When a H interstitial defect (H$_{i}$) in InAlO$_3$ in C2/m, no. 12 is calculated with r2SCAN, against HSE06's band edges, the E$_f$(H_i⁺) at the VBM referenced to H$_2$(g) is -2.32 eV.
We ran r2SCAN meta-GGA on Ni$_2$Pt in I4$_1$/amd, no. 141 and found that its E$_f$ is -0.1 eV atom⁻¹.
When spinel CdAl$_2$O$_4$ is calculated with HSE06 hybrid DFT, the net magnetization is 0.0 Bohr magnetons per atom.
When the (100) surface of TaNi5PtTe2 in C2/m (no spin) is calculated with r2SCAN meta-GGA, the electron work function is 4.3 eV.
When Ta2HgC in P63/mmc is calculated with r2SCAN+rVV10, the net magnetization is 0.0 Bohr magnetons per atom.
We ran the study of a defect (r2SCAN+rVV10, against HSE06's band edges) on interstitial H in Be2GaAlSbAsTe2 in P21 and found that its defect formation energy (DFE) with E$_F$ at the center of the band gap, under defect-favoring growth conditions is 1.39 eV.
When TiNbSe$_4$ in P2/m, no. 10 is calculated with r2SCAN+D4, the bulk modulus B is 37 GPa.
When the (0001) surface plane of K$_2$Bi(BO$_3$)(CO$_3$) in R$\bar{3}$m, no. 166 (against: Si) is calculated with r2SCAN+rVV10, the ionization energy (IE) calculated with a semilocal XC functional is 4.14 eV and the E$_{vac}$ − E$_{CBM}$ (semilocal DFT) is 0.53 eV.
When Mg3ZnTe4 in P-43m (start: r²SCAN) is calculated with G0W0@r2SCAN, the G0W0-corrected r2SCAN minimum direct band gap is 3.48 eV and the energy of the minimum direct gap above E$_g$ in r²SCAN-based G₀W₀ is 0.00 eV.
We ran r2SCAN meta-GGA on CoGeSb in P2$_1$/c, no. 14 and found that its E$_f$ is 0.0 eV atom⁻¹.
When MgBeAlF$_7$ in P2$_1$3, no. 198 is calculated with a hybrid's calculation of manganese's light (HSE06 ΔSCF on r2SCAN+U's structure, scaled to measurement), the Mn²⁺ photoluminescence (PL) energy is 2.5 eV.
We ran HSE06 hybrid DFT on ZrTaN$_3$ in Pnma, no. 62 and found that its calculated bandgap is 0.5 eV.